First-principles data

crystal & symmetry & system & functional & remark & result & experiment \\
\hline
GeSi₁₅ & Amm2 & (010) in-plane biaxial strain of +1% & GFN1-xTB (tight binding) & - & calculated band gap 0.37 eV & - \\
ScAuF4 & R-3m & on the lattice of ScAgF4 & PW91 & - & calculated minimum direct band gap 0.746 eV & - \\
Ge₃Si & P6̄m2 & uniaxially strained by -3% along [0001] & HSEsol & - & calculated minimum direct band gap 0.502 eV & - \\
AlB₃N₄ & Imm2 & - & PBE+D3(BJ) & - & mean atomic volume 10.3 Å3/atom & - \\
platinum dialuminide & I4/mmm & (001) in-plane biaxial strain of -2% & GGA-PBE & - & lattice parameter a 3.342 Å; lattice constant c 7.997 Å; ρ 9.260 g cm⁻³; average distance from each atom to its closest neighbor 2.619 Å; minimum first-shell coordination distance d_min of Pt 2.693 Å; longest Pt–X distance (X = first-shell neighbor) 2.707 Å & unstrained PtAl2 (Fm-3m): density 7.963 g/cm³ (X-ray) \\
Ge₂N₂O & Cmc2₁ & (100) in-plane biaxial strain of -1% & GGA-PBE & - & electron band mass 0.32 m₀ & - \\
SrPbTiSnO₆ & Pmm2 & (001) in-plane biaxial strain of +1.5% & MACE-MPA-0 (machine-learned potential) & - & mean atomic volume 13.7 Å3/atom & - \\
Y2GeSiO7 & Cm & - & r²SCAN & doubtful & directional harmonic mean hole mass ⟨1/m_h*⟩⁻¹ 2.812 m₀ & - \\
Bi₂Cd & I4/mmm & - & PBE+D3(BJ) & - & formation enthalpy 0.10 eV per atom & - \\
ZrTi₃O₈ & P2/m & - & vdW-DF-cx & doubtful & electron band mass 0.86 m₀ & - \\
indium nitride & - & - & r²SCAN & - & ρ 6.860 g cm⁻³; average distance from each atom to its closest neighbor 2.161 Å; lattice parameter a 3.548 Å; lattice constant c 5.722 Å; average In-site bond length (4 nearest neighbors) 2.164 Å & density 6.88 g/cm³ (hexagonal, 298 K), a = 3.54, c = 5.7 Å \\
Li₆MnCl₈ & Fm3̄m & - & DFT-LDA & - & max. atomic spin moment m_s 4.319 μB & - \\
Ba₂Mn₆O₁₃ & C2/m & - & PBE+U & - & lattice parameter a 15.05 Å; b-axis length 4.030 Å; lattice constant c 8.892 Å; conventional unit-cell parameter β 98.60 deg & - \\
orthorhombic cadmium metastannate & - & - & r²SCAN & - & electron band mass 0.19 m₀ & - \\
LiAg₃H₄F₈ & R3̄m & under 1.5 GPa & DFT-LDA & - & calculated band gap 1.58 eV & - \\
Nb₃MoO₈ & Cmmm & (100) in-plane biaxial strain of -2% & GGA-PBEsol & doubtful & energy relative to the unstrained structure 19.28 meV per atom; avg. in-plane stress (+ = tension) -13.68 GPa & - \\
zinc-blende silver chloride & - & - & GGA-PBE & - & ρ 4.295 g cm⁻³; average distance from each atom to its closest neighbor 2.621 Å; lattice parameter a 6.052 Å; average Cl-site bond length (4 nearest neighbors) 2.621 Å & AgCl (Fm-3m): density 5.5 g/cm³ (specific gravity) \\
Li2PbO3 & Cmc21 & - & GGA-PBEsol & - & electron band mass 0.45 m₀ & - \\
FeRhPtAl & Pmmm & under uniaxial strain of +3% in the [010] direction, other dimensions fixed & PET-OMat-S (machine-learned potential) & - & energy relative to the unstrained structure 10.57 meV per atom; axial stress under uniaxial loading (tensile positive) 7.936 GPa & - \\
TiPtSe₂Te₂ & P3̄m1 & - & r²SCAN+rVV10 & - & N(E) within ~0.2 eV of E_F 0.476 states/eV per atom; spin polarization near E_F 61.40 %; max. atomic spin moment m_s 0.309 μB & - \\
1T-titanium diselenide & P3̄m1 & - & r²SCAN+rVV10 & - & mean atomic volume 22.0 Å3/atom & volume 21.80 Å³/atom (diffraction) \\
calcite-type AlBO3 & R-3c & - & PET-OMat-S (machine-learned potential) & - & lowest Γ-point phonon frequency excluding acoustic modes (imaginary reported as negative) 244.3 1/cm & - \\
ZrTiSi2 & Pmc21 & - & GGA-PBEsol & - & N(E) within ~0.4 eV of E_F 0.379 states/eV per atom & - \\
In₆Se₅S & - & isolated sheet, both in-plane lattice constants changed by +1% & GGA-PBE & doubtful & E_vac − E_CBM 4.65 eV & - \\
Ru₂IrNiSi₈ & P2/m & - & SCAN & doubtful: it includes the strain energy of another functional's geometry & formation enthalpy -0.40 eV per atom & - \\
TaRu₃ & Pm3̄m & - & GGA-PBEsol & - & bulk modulus 307 GPa & - \\
In4SbAlN6 & P3m1 & on the lattice of In4GaAlN6 & GGA-PBEsol & - & N(E) within ~0.4 eV of E_F 0.166 states/eV per atom & - \\
Ga2Al3P2As3 & Cm & - & HSE06@PBE & - & calculated minimum direct band gap 2.175 eV & - \\
nickel disilicide & Fm3̄m & - & SevenNet-l3i5 (machine-learned potential) & - & Voigt–Reuss–Hill shear modulus 17.16 GPa; Hill-averaged Young's modulus 49.65 GPa; C11 169.9 GPa; C12 147.7 GPa; C44 22.98 GPa; polycrystalline Poisson's ratio ν (Hill average) 0.447 & - \\
europium(II) hydride & P4₂/mnm & - & MACE-MPA-0 (machine-learned potential) & - & formation enthalpy -0.47 eV per atom & - \\
Zn7S6Se & Imm2 & -1.5% biaxial strain in the (001) plane, other dimensions held & GGA-PBEsol & - & directional harmonic mean hole mass ⟨1/m_h*⟩⁻¹ 0.397 m₀; energy relative to the unstrained structure 5.225 meV per atom; avg. in-plane stress (+ = tension) -2.692 GPa & - \\
SnGe₃O₈ & C2/m & (001) in-plane biaxial strain of +0.5% & SevenNet-0 (machine-learned potential) & - & mean atomic volume 10.5 Å3/atom & - \\